First-principles data

PBE0@PBE gives HfSi5N8 in I-4 a calculated Eg^dir of 5.562 eV.
MACE-MPA-0 (machine-learned potential) gives Sb2Ga3As5 in Cm (remark: doubtful: the cells may differ in a second way, such as a distortion that only some of them made, so their differences needn't come from the stated change) an E_f of -0.14 eV per atom.
GGA-PBEsol gives face-centered cubic platinum a V/N of 14.9 Å3/atom. In experiments on it, the volume is 15.09 Å³/atom (diffraction).
GGA-PBEsol gives Sr2RhO2S2 in I4/mmm a mass density of 5.199 g/cm^3, an average distance from each atom to its closest neighbor of 2.331 angstrom, a lattice parameter a of 4.061 angstrom, a lattice parameter c of 14.50 angstrom and an average distance from the Rh site to its 4 nearest neighbors of 2.030 angstrom.
PET-MAD-S 1.6+D3(BJ) (machine-learned potential) gives Ga4AlAsPSb3 in P1 (P1 order with 60% unlike pairs) an E_f of -0.30 eV per atom.
SCAN gives spinel cobalt(II,III) sulfide a near-Fermi-level density of states (DOS, window half-width ≈ 0.4 eV) of 0.680 states/eV per atom.
GFN1-xTB (tight binding) predicts that a sheet of WMo3SSe7 (-2% biaxial strain in its plane) has a reciprocal of the direction-averaged inverse hole effective mass of 1.099 m₀, a total energy per atom referenced to zero strain of 8.459 meV atom⁻¹ and a mean normal membrane stress (tension positive) of -2.200 N/m.
GGA-PBEsol predicts that HfZr2N3 in P-6m2 (biaxially strained by +0.5% in the (0001) plane) has a near-Fermi-level density of states (DOS, window half-width ≈ 0.4 eV) of 0.248 states/eV per atom, a total energy per atom referenced to zero strain of 0.964 meV atom⁻¹ and a mean biaxial stress (tension positive) of 3.034 GPa.
rigid-ion Morse (force field) predicts that ZrTi2O6 in C2 (remark: doubtful) has a V/N of 21.8 Å3/atom.
WC predicts that Zn2CdGa2GeO8 in Cm (-0.5% uniaxial strain along [010]) has an effective mass of electrons of 0.16 m₀.
LDA predicts that RuNiSi2 in P2_1 (biaxially strained by +0.8% in the (100) plane) has a first-shell Si bond distance (max.) of 2.926 angstrom and an ε⊥ (normal to the (100) plane) of -0.734 %.
GGA-PBEsol predicts that Zr4CN3 in Pm-3m has a lattice parameter a of 4.584 angstrom, a mass density of 7.224 g/cm^3, an average distance from each atom to its closest neighbor of 2.292 angstrom, a minimum first-shell distance around N of 2.292 angstrom and a first-shell N bond distance (max.) of 2.292 angstrom.
GGA-PBE predicts that Ce2O2S in P-3m1 has a near-Fermi-level density of states (DOS, window half-width ≈ 0.2 eV) of 1.809 states/eV per atom, a spin polarization near the Fermi level of 97.86 % and a largest atomic spin magnetic moment of 0.881 μB.
GGA-PBE gives SnPb3C2Ge2 in P3m1 an E_f of 0.83 eV per atom.
GGA-PBEsol gives In2ScAlN4 in Pm (biaxially strained by +1% in the (100) plane) (remark: doubtful) a reciprocal of the direction-averaged inverse hole effective mass of 0.384 m₀.
MS2 predicts that a sheet of ZrSnTe4 has a near-Fermi-level density of states (DOS, window half-width ≈ 0.2 eV) of 0.273 states/eV per atom.
GGA-PBE gives In2GeSiO7 in Cm (+1.5% (100) biaxial strain, out-of-plane dimension fixed) a calculated Eg^dir of 1.991 eV.
GFN1-xTB (tight binding) predicts that In2PAs in R3m (+3% [11-20] uniaxial strain) has a V/N of 27.5 Å3/atom.
GGA-PBEsol gives Co2Ag2In3Al3 in Pm (biaxially strained by -4.5% in the (001) plane) a V/N of 16.9 Å3/atom.
LDA (VWN) predicts that AgCuAl in P3m1 (at 6 GPa) has a near-Fermi-level density of states (DOS, window half-width ≈ 0.2 eV) of 0.299 states/eV per atom and a mean Fermi velocity ⟨vF⟩ of 9.277 10⁵ m/s.
GGA-PBE predicts that Al2AsBi in R3m (in the Al2SbBi lattice) (remark: doubtful) has a near-Fermi-level density of states (DOS, window half-width ≈ 0.2 eV) of 0.043 states/eV per atom.
GGA-PBEsol predicts that a sheet of CuAlTe2 (+3% uniaxial strain in its plane, at right angles to a shortest lattice vector) has an average distance from each atom to its closest neighbor of 2.650 angstrom, a height difference Δz between the highest and lowest atoms of 3.382 angstrom, a minimum first-shell distance around Al of 2.649 angstrom, a first-shell Al bond distance (max.) of 2.904 angstrom and a resulting in-plane strain in the transverse direction of 0.031 %.
GGA-PBEsol gives HfSnS4 in Cmmm (at 1 GPa) a V/N of 22.4 Å3/atom.
GGA-PBEsol predicts that Al3PAs2 in Imm2 (uniaxial ε_[010] = -1.5%, ε⊥ = 0) (remark: doubtful) has an effective mass of electrons of 0.31 m₀.